Q: What does GGA-PBEsol give for a (100)-oriented surface of orthorhombic W2Ta (#69) (4.8 Å film) (remark: doubtful: the cells may differ in a second way, such as a distortion that only some of them made, so their differences needn't come from the stated change)?
A: The mean distance to the closest neighbouring atom is 2.545 angstrom, the height difference between the highest and lowest nuclei in the film is 3.007 angstrom and the shortest nearest-neighbor distance is 2.497 angstrom.

Task: estimate the GGA-PBEsol result for monoclinic GaAlIn2S3Se (#6).
Answer: static dielectric constant 17.8

Q: What does r²SCAN give for the (110) surface of CaSO4 (F-43m) (6.0 Å film)?
A: The valence band maximum below the vacuum level is 7.80 eV.

Task: estimate the LDA result for a two-dimensional structure of rhombohedral ZrNCl (#166) (1 layer).
Answer: average electron effective mass 0.59 m_0

Q: What does HSE06@PBE give for a two-dimensional structure of ε-GaSe (4 layers)?
A: The calculated direct band gap is 1.792 eV.
When bulk GaSe (ε, P-6m2) is measured, the smallest direct gap is 2.13 eV (single crystal, 4.2 K, magneto-optical absorption).

Task: estimate the HSE06 result for rhombohedral MoSTe (#160).
Answer: calculated direct band gap 1.842 eV

Q: What does r²SCAN give for Cs2MnTe2 (C2/c)?
A: The maximum atom-resolved spin moment is 4.351 μB.

Q: What does revPBE give for orthorhombic InAlSc2N4 (#65)?
A: The cell volume per atom is 11.3 Å^3/atom.

Task: estimate the GFN1-xTB (tight binding) result for rhombohedral AlIn4P5 (#160).
Answer: B0 68 GPa

Task: estimate the r²SCAN result for Sc incorporated on the Hf sublattice (site 2 of 3) in monoclinic VHf2C3 (#10) (25% Sc).
Answer: a 5.494 angstrom, lattice parameter b 3.174 angstrom, length of lattice vector c 7.786 angstrom, average bond length at the dopant site (6 nearest neighbors) 2.350 angstrom and relative variation of the volume per atom -0.056 %

Task: estimate the r²SCAN result for a (110)-oriented surface of cubic AgNaO (#216) (10.1 Å film) (remark: doubtful: it includes the strain energy of another functional's geometry).
Answer: surface energy per unit area 0.36 J/m²

Task: estimate the GGA-PBE result for Pd substituting for Ru in TaRuCo2 (P4/mmm) (25% Pd).
Answer: near-Fermi-level density of states (DOS, window half-width ≈ 0.4 eV) 1.050 states/eV per atom

Q: What does GGA-PBE give for Rh3Se8 (R-3)?
A: The cell volume per atom is 20.5 Å^3/atom.
As measured, it has a volume of 19.54 Å³/atom (diffraction).

Q: What does PET-MAD-S 1.6 (machine-learned potential) give for a neutral Ge monovacancy (site 3 of 9) in monoclinic Ge3Si (#8) (36-atom cell, Ge-rich)?
A: The energy of formation is 3.17 eV.

Q: What does rev-vdW-DF2 give for a two-dimensional structure of monoclinic Hf3S2Se2Te2 (#12) (1 layer)?
A: The ΔEf is -1.24 eV atom⁻¹.

Q: What does PET-OMAD-S (machine-learned potential) give for beta-Sn3N4 (P63/m)?
A: The cell volume per atom is 16.6 Å^3/atom.

Q: What does LDA give for a neutral Ge monovacancy (site 2 of 5) in monoclinic SiGe5N8 (#6) (28-atom cell)?
A: The total spin magnetic moment of the cell is 4 μB and the maximum atom-resolved spin moment is 0.371 μB.

Task: estimate the GGA-PBEsol result for a (110)-oriented surface of tetragonal Al2CoRu (#123) (8.2 Å film).
Answer: calculated energy gap 0.00 eV

Q: What does GGA-PBE give for monoclinic Ga3Al5PAs7 (#8)?
A: The average nearest-neighbor distance around Ga (CN = 4) is 2.476 angstrom and the average nearest-neighbor distance around Al (CN = 4) is 2.470 angstrom.

Q: What does GGA-PBE give for a (010)-oriented surface of orthorhombic In2Sc2YN5 (#44) (9.4 Å film)?
A: The conduction band minimum below the vacuum level is 2.57 eV.

Task: estimate the PET-OMat-S (machine-learned potential) result for hexagonal Co2PBr (#187).
Answer: B0 107 GPa

Q: What does HSE03 give for tetragonal TiSrO3 (#140)?
A: The calculated energy gap is 3.20 eV.
Measurements on it find a band gap of 3.26 eV (perovskite, single crystal, 3 K, optical absorption).

Task: estimate the r²SCAN result for a neutral S monovacancy (site 1 of 8) in triclinic Sn3HfS8 (#1) (48-atom cell).
Answer: calculated largest eigenvalue gap in the neighborhood of the Fermi level 0.622 eV and calculated HOMO-LUMO gap 0.000 eV

Q: What does GGA-PBE give for a (100)-oriented surface of orthorhombic VNbAsP (#44) (6.6 Å film)?
A: The E_vac − EF is 4.64 eV.